Computed values

Q: What does GFN1-xTB (tight binding) give for Pb4SSe2Te (space group R3m) (at 6 GPa)?
A: The cell volume per atom is 24.8 Å³/atom.

Task: estimate the AM05 result for TaW2Ti (space group Imm2, no. 44).
Answer: cell volume per atom 16.1 Å³/atom

Q: What does LDA give for CaF2-type CoSi2 (+3% biaxial strain in the (110) plane)?
A: The cell volume per atom is 12.7 Å³/atom.
Experiment gives unstrained CoSi2 (Fm-3m) a volume of 12.87 Å³/atom (diffraction).

Task: estimate the r2SCAN result for SrCdO2 (space group P4/mmm, no. 123).
Answer: cell volume per atom 15.7 Å³/atom

Q: What does PBEsol give for orthorhombic MgSiN2 (space group Pna21) (+2.4% uniaxial strain along [100])?
A: The cell volume per atom is 10.8 Å³/atom.

Task: estimate the MACE-MPA-0+D3(BJ) (machine-learned potential) result for RbNbS2 (space group P-6m2, no. 187).
Answer: cell volume per atom 21.0 Å³/atom

Task: estimate the WC result for TaZr3C4 (space group Pm-3m, no. 221).
Answer: cell volume per atom 12.3 Å³/atom

Task: estimate the SCAN+rVV10 result for CsInBr3 (space group Fm-3m, no. 225).
Answer: cell volume per atom 37.1 Å³/atom

Q: What does MACE-MPA-0 (machine-learned potential) give for Ba2SnGe (space group Amm2) (+1.5% biaxial strain in the (001) plane)?
A: The cell volume per atom is 37.4 Å³/atom.

Q: What does LDA give for zinc-blende InP (space group F-43m) (-2% biaxial strain in the (110) plane)?
A: The cell volume per atom is 24.3 Å³/atom.
When unstrained InP (F-43m) is measured, the volume is 25.27 Å³/atom (diffraction).

Q: What does PBEsol give for Rb4Li4Te3Se (space group I4mm, no. 107)?
A: The cell volume per atom is 30.0 Å³/atom.

Q: What does r2SCAN give for wurtzite-kesterite Cu2ZnSiS4 (+2.4% biaxial strain in the (100) plane)?
A: The cell volume per atom is 18.4 Å³/atom.
When unstrained Cu2ZnSiS4 (Pmn21) is measured, the volume is 18.26 Å³/atom (296 K, diffraction).

Q: What does LDA give for chalcopyrite AgAlTe2?
A: The cell volume per atom is 28.8 Å³/atom.
As measured, it has a volume of 29.31 Å³/atom (diffraction).

Q: What does PET-MAD-S 1.6 (machine-learned potential) give for HfSnGe2O8 (space group Cmmm)?
A: The cell volume per atom is 10.8 Å³/atom.

Task: estimate the r2SCAN result for Ge9C (space group R3m, no. 160) (-1.6% uniaxial strain along [0001]).
Answer: cell volume per atom 20.5 Å³/atom

Q: What does vdW-DF3-opt1 give for HgMg2S2Se (space group R3m)?
A: The cell volume per atom is 24.7 Å³/atom.

Q: What does HSE06 give for La2RuCuC (space group P4/mmm)?
A: The cell volume per atom is 21.7 Å³/atom.

Q: What does r2SCAN-L give for WPd2 (space group Immm, no. 71) (+2% biaxial strain in the (001) plane)?
A: The cell volume per atom is 15.5 Å³/atom.

Q: What does LDA give for HfZrS2Te2 (space group P-3m1, no. 164) (+1% biaxial strain in the (0001) plane)?
A: The cell volume per atom is 24.4 Å³/atom.

Task: estimate the MACE-MPA-0 (machine-learned potential) result for cubic WC.
Answer: cell volume per atom 10.2 Å³/atom
As measured, WC (P-6m2) has a volume of 10.38 Å³/atom (300 K, diffraction).

Q: What does WC give for Mg4ZnO5 (space group Immm, no. 71)?
A: The cell volume per atom is 9.6 Å³/atom.

Task: estimate the PET-OMAD-S (machine-learned potential) result for HfSn2SiO8 (space group Cmm2, no. 35).
Answer: cell volume per atom 11.1 Å³/atom

Task: estimate the PBEsol result for Y2MnCo2 (space group Immm, no. 71).
Answer: cell volume per atom 17.1 Å³/atom

Q: What does r2SCAN give for Si3Ge7 (space group R3m) (+1% biaxial strain in the (0001) plane)?
A: The cell volume per atom is 22.3 Å³/atom.

Q: What does r2SCAN give for NaAg3ZrSe4 (space group P-43m, no. 215)?
A: The cell volume per atom is 28.0 Å³/atom.

Q: What does MS0 give for B6N5Sb (space group Pmm2, no. 25)?
A: The cell volume per atom is 7.6 Å³/atom.

Task: estimate the BEEF-vdW result for Ba3PtO4 (space group I4/mmm) (+1% biaxial strain in the (001) plane).
Answer: cell volume per atom 19.2 Å³/atom

Task: estimate the PBEsol result for Li4Sr3SnSiN6 (space group Cm, no. 8).
Answer: cell volume per atom 13.2 Å³/atom

Task: estimate the PET-OMat-S (machine-learned potential) result for Ta4W (space group R-3m, no. 166).
Answer: cell volume per atom 17.8 Å³/atom

Task: estimate the r2SCAN+rVV10 result for GeS (space group P3m1, no. 156) (-1% biaxial strain in the (0001) plane).
Answer: cell volume per atom 23.4 Å³/atom
Measurements on unstrained GeS (Pnma) find a volume of 20.54 Å³/atom (diffraction).

Task: estimate the r2SCAN result for Pb3ZnSe2Te2 (space group R-3m).
Answer: cell volume per atom 29.1 Å³/atom

Task: estimate the PBEsol result for Al5AsSb4 (space group R3m, no. 160) (at 1.5 GPa).
Answer: cell volume per atom 27.3 Å³/atom